First-principles data

When rhombohedral ordered GaTe0.5Se0.5 in #160 is calculated with PET-OMat-S+D3(BJ) (machine-learned potential), the average volume per atom is 27.1 Å³/atom.
When cubic ordered Al0.25Ga0.75P in #215 is calculated with PBE+D3(BJ), the average volume per atom is 20.4 Å³/atom.
We ran PET-OMat-S (machine-learned potential) on Mn2SiGe in P21 and found that its average volume per atom is 12.5 Å³/atom.
We ran CHGNet 0.3.0 (machine-learned potential) on rhombohedral Si2CGe in #160 and found that its average volume per atom is 14.6 Å³/atom.
We ran DFT-PBEsol on silicon (Si) and found that its average volume per atom is 20.1 Å³/atom. Measurements on it find a volume of 20.02 Å³/atom (300 K, diffraction).
We ran DFT-PBE on orthorhombic tin (Sn) in #74 and found that its average volume per atom is 28.2 Å³/atom. When Sn (I41/amd) is measured, the volume is 27.06 Å³/atom (298 K, diffraction).
When galena (PbS) in Fm-3m is calculated with MACE-MPA-0 (machine-learned potential), the average volume per atom is 27.3 Å³/atom. Experiment gives PbS (Fm-3m) a volume of 26.06 Å³/atom (250 K, diffraction).
We ran DFT-PBE on A15 Nb3Ga in Pm-3n and found that its average volume per atom is 17.3 Å³/atom. When it is measured, the volume is 17.21 Å³/atom (diffraction).